NiCo5 intermetallic (P2/m) by HSE06 → cell volume per atom 11.8 Å3/atom
Bi5SbAs3Se3 (Cm) by MACE-MPA-0 (machine-learned potential) (remark: doubtful: it relaxed to a cell whose proportions differ from the given one's by over 8%) → ΔEf -0.13 eV/atom
Cu2Bi2O2SSe (P4mm), +2.4% strain along the [001] axis, no transverse cell relaxation by rVV10 → calculated electronic band gap 0.32 eV [experiment: unstrained BiCuOS0.5Se0.5 (alloy, P4/nmm): band gap 0.89 eV (infrared diffuse reflectance)]
iron rhodium cobalt silicide FeRhCoSi (F-43m), uniaxially strained by +2% along [001] by PBEsol → lowest optical-branch frequency at the BZ center (negative for an imaginary mode) 105.2 1/cm
wurtzite-stannite MgCu2SiSe4, shear strain of +4.5% between the [010] and [100] directions by PBEsol (remark: doubtful) → mean high-frequency relative permittivity 8.444, polarization-averaged long-wavelength refractive index 2.906
Sr3SeTe2 (P-3m1) by PBEsol → total (electronic + ionic) dielectric constant 11.7
Sc3Ag2Al intermetallic (P-3m1) by LDA → ΔEf -0.39 eV/atom
TiRhCuAl intermetallic (F-43m) by PBEsol → cell volume per atom 13.6 Å3/atom
barium zinc oxide BaZnO2 (Cmcm), under biaxial strain of -1% in the (001) plane by PBEsol → cell volume per atom 15.1 Å3/atom [experiment: unstrained BaZnO2 (P3121): volume 17.00 Å³/atom (diffraction)]
Al4C2SSe (I-4) by PET-OMat-S (machine-learned potential) → incompressibility 106 GPa
Ta2Mo intermetallic (Fmmm) by PBEsol → bulk resistivity at room temperature 8.8 μΩ cm
calcium aluminum indium oxide CaAlInO4 (P21/m) by PBEsol → incompressibility 126 GPa
TiPtCu2 (I4/mmm) by PET-OMAD-S (machine-learned potential) → ΔEf -0.46 eV/atom
molybdenum gallium boride MoGaB4 (Immm) by PBEsol → N(E) within ~0.2 eV of EF 0.385 states/eV per atom, G_Hill 128.8 GPa, Young's modulus (Voigt–Reuss–Hill average) 326.9 GPa, Drude plasma energy ħω_p averaged over directions 6.084 eV, orientation-averaged ρλ product 8.041 10⁻¹⁶ Ω m², Hill-averaged Poisson ratio 0.269
CsH2I (Pmmn) by HSE06+D3 → calculated electronic band gap 5.52 eV
ordered In0.8Al0.2Sb (R3m) by HISS → calculated electronic band gap 1.01 eV